First-principles data

formula & space group & case & method & result & experiment \\
\hline
LaNbO$_{3}$ & Pm$\bar{3}$m & - & PBEsol & Poisson's ratio (Hill average) 0.404 & - \\
B3 lithium chloride & - & - & rev-vdW-DF2 & Poisson's ratio (Hill average) 0.349; longitudinal speed of sound in a polycrystal 4.552 km/s; transverse speed of sound in a polycrystal 2.195 km/s; elastic Debye temperature 268.0 K & LiCl (Fm-3m): Debye temperature = 420 K (from measurements near half the Debye temperature); LiCl (rock salt, Fm-3m): Poisson's ratio = 0.217 (300 K, Hill average of measured single-crystal constants, ultrasonic pulse), longitudinal speed of sound = 5.256 km/s (295 K, Hill average of measured single-crystal constants, ultrasonic pulse), transverse speed of sound = 3.046 km/s (295 K, Hill average of single-crystal constants, ultrasonic pulse) \\
zinc-blende gallium(III) phosphide & F$\bar{4}$3m & - & PBE+rVV10L & Poisson's ratio (Hill average) 0.235; Vickers hardness (empirical estimate) 7.724 GPa; longitudinal speed of sound in a polycrystal 6.034 km/s; transverse speed of sound in a polycrystal 3.551 km/s; elastic Debye temperature 427.4 K & Poisson's ratio = 0.31 (single crystal), Knoop hardness = 964 kgf/mm² (zincblende), longitudinal speed of sound = 6.32 km/s (298 K), transverse speed of sound = 3.75 km/s, Debye temperature = 456 K (zincblende) \\
gamma-cuprous iodide & - & - & revTPSS & Poisson's ratio (Hill average) 0.356; longitudinal speed of sound in a polycrystal 3.262 km/s; transverse speed of sound in a polycrystal 1.541 km/s; elastic Debye temperature 172.3 K & longitudinal speed of sound = 2.797 km/s (zincblende, single crystal, 300 K, Hill average of single-crystal constants, ultrasonic pulse), Debye temperature = 181 K (zincblende) \\
Ba$_{3}$PbO & Pm$\bar{3}$m & on the lattice of Sr3PbO & LDA & Poisson's ratio (Hill average) 0.302; longitudinal speed of sound in a polycrystal 4.092 km/s; transverse speed of sound in a polycrystal 2.180 km/s; elastic Debye temperature 244.9 K & - \\
rock-salt hafnium monocarbide & Fm$\bar{3}$m & - & r2SCAN & Poisson's ratio (Hill average) 0.189; longitudinal speed of sound in a polycrystal 6.389 km/s; transverse speed of sound in a polycrystal 3.958 km/s; elastic Debye temperature 560.9 K & Poisson's ratio = 0.16, Debye temperature = 553 K (from elastic constants, per gram-atom basis, average or preferred value) \\
cubic perovskite magnesium metatitanate & - & - & SCAN & Poisson's ratio (Hill average) 0.290; longitudinal speed of sound in a polycrystal 9.674 km/s; transverse speed of sound in a polycrystal 5.261 km/s; elastic Debye temperature 784.3 K & MgTiO3 (R-3): Debye temperature = 687 K (from elastic constants, from the density and sound velocities measured by Liebermann); MgTiO3 (ilmenite structure, R-3): longitudinal speed of sound = 8.38 km/s (polycrystal), transverse speed of sound = 4.49 km/s (polycrystal) \\
cuprous sulfide (Cu$_{2}$S) & Pn$\bar{3}$m & - & r2SCAN & Poisson's ratio (Hill average) 0.488; longitudinal speed of sound in a polycrystal 4.082 km/s; transverse speed of sound in a polycrystal 0.614 km/s; elastic Debye temperature 77.48 K & Cu2S (α, Aem2): Debye temperature = 300 K \\
zinc-blende cadmium(II) sulfide & F$\bar{4}$3m & - & optB88-vdW & Poisson's ratio (Hill average) 0.373; longitudinal speed of sound in a polycrystal 4.141 km/s; transverse speed of sound in a polycrystal 1.864 km/s; elastic Debye temperature 211.1 K & CdS (P63mc): longitudinal speed of sound = 4.5 km/s (single crystal, 300 K, piezoelectrically active mode); CdS (hexagonal, P63mc): Poisson's ratio = 0.38 (polycrystal, 293 K); CdS (hexagonal, class 6mm, P63mc): transverse speed of sound = 1800 m/s (piezoelectrically stiffened shear mode v4D); CdS (wurtzite, P63mc): Debye temperature = 215 K (calorimetric, low-temperature limit) \\
rock-salt YSb & Fm-3m & - & LDA & Poisson's ratio (Hill average) 0.252; longitudinal speed of sound in a polycrystal 4.431 km/s; transverse speed of sound in a polycrystal 2.552 km/s; elastic Debye temperature 278.6 K & - \\
gallium(III) antimonide-I & - & - & r2SCAN & Poisson's ratio (Hill average) 0.247; Vickers hardness (empirical estimate) 4.810 GPa; longitudinal speed of sound in a polycrystal 4.146 km/s; transverse speed of sound in a polycrystal 2.404 km/s; elastic Debye temperature 259.0 K & Poisson's ratio = 0.3 (sphalerite), hardness = 450 kgf/mm² (zincblende), longitudinal speed of sound = 4.3 km/s, transverse speed of sound = 2.52 km/s, Debye temperature = 265 K (bulk value) \\
cubic perovskite CsCdF3 & Pm-3m & - & PBEsol & Poisson's ratio (Hill average) 0.318; longitudinal speed of sound in a polycrystal 4.212 km/s; transverse speed of sound in a polycrystal 2.175 km/s; elastic Debye temperature 277.7 K & Poisson's ratio = 0.307 (perovskite (cubic), 298 K, Hill average from single-crystal constants, ultrasonic pulse), longitudinal speed of sound = 4.226 km/s (perovskite (cubic), 298 K, Hill average from single-crystal constants, ultrasonic pulse), Debye temperature = 284.2 K (perovskite (cubic), 298 K, from elastic constants, from room-temperature elastic constants, Hill average) \\
α-elemental tin & - & - & PBEsol & Poisson's ratio (Hill average) 0.276; Vickers hardness (empirical estimate) 3.331 GPa; longitudinal speed of sound in a polycrystal 3.555 km/s; transverse speed of sound in a polycrystal 1.977 km/s; elastic Debye temperature 200.5 K & Debye temperature = 210 K (gray); Sn (I41/amd): Poisson's ratio = 0.36, Vickers hardness = 5 kgf/mm² (typical value), longitudinal speed of sound = 3300 m/s (293 K), transverse speed of sound = 1.67 km/s (298 K) \\
perovskite-type Sc$_{3}$BIn & - & - & r2SCAN & Poisson's ratio (Hill average) 0.207; longitudinal speed of sound in a polycrystal 6.231 km/s; transverse speed of sound in a polycrystal 3.788 km/s; elastic Debye temperature 454.6 K & - \\
cubic boron monoarsenide & F$\bar{4}$3m & - & PBE & Poisson's ratio (Hill average) 0.140; Vickers hardness (empirical estimate) 18.88 GPa; longitudinal speed of sound in a polycrystal 7.661 km/s; transverse speed of sound in a polycrystal 4.957 km/s; elastic Debye temperature 672.0 K & Poisson's ratio = 0.22 (cubic), Knoop hardness = 19 GPa, Debye temperature = 800 K (zincblende) \\
BaCaTi2O6 & Fm-3m & on the lattice of BaSrTi2O6 & r2SCAN & Poisson's ratio (Hill average) 0.232; longitudinal speed of sound in a polycrystal 8.064 km/s; transverse speed of sound in a polycrystal 4.762 km/s; elastic Debye temperature 679.6 K & - \\
galena (lead sulphide) & - & - & MS2 & Poisson's ratio (Hill average) 0.273; longitudinal speed of sound in a polycrystal 3.723 km/s; transverse speed of sound in a polycrystal 2.081 km/s; elastic Debye temperature 232.8 K & Poisson's ratio = 0.28 (rock salt, ultrasonic sound velocity), longitudinal speed of sound = 3450 m/s (300 K, ultrasonic pulse-echo), transverse speed of sound = 1900 m/s, or 1.9 km/s (300 K, ultrasonic pulse-echo), Debye temperature = 227 K (cubic, single crystal) \\
cubic perovskite strontium zirconium oxide & - & - & LDA & Poisson's ratio (Hill average) 0.258; longitudinal speed of sound in a polycrystal 7.575 km/s; transverse speed of sound in a polycrystal 4.324 km/s; elastic Debye temperature 596.1 K & SrZrO3 (Pnma): Poisson's ratio = 0.25 \\
half-Heusler YPdSb & - & - & r2SCAN & Poisson's ratio (Hill average) 0.287; longitudinal speed of sound in a polycrystal 4.640 km/s; transverse speed of sound in a polycrystal 2.536 km/s; elastic Debye temperature 293.1 K & - \\
cubic sodium tetrathiophosphate & - & - & PBEsol & Poisson's ratio (Hill average) 0.416 & - \\
K2PtCl6-type rubidium hexachlorotitanate(IV) & - & - & PBEsol & Poisson's ratio (Hill average) 0.272; longitudinal speed of sound in a polycrystal 2.837 km/s; transverse speed of sound in a polycrystal 1.587 km/s; elastic Debye temperature 175.6 K & - \\
LiYCu$_{4}$ & F$\bar{4}$3m & - & LDA & Poisson's ratio (Hill average) 0.344; longitudinal speed of sound in a polycrystal 4.981 km/s; transverse speed of sound in a polycrystal 2.429 km/s; elastic Debye temperature 337.6 K & - \\
CsCl-type PdCu & - & - & r2SCAN & Poisson's ratio (Hill average) 0.365 & - \\
cubic trilithium bismuthide & - & - & PBEsol & Poisson's ratio (Hill average) 0.197 & - \\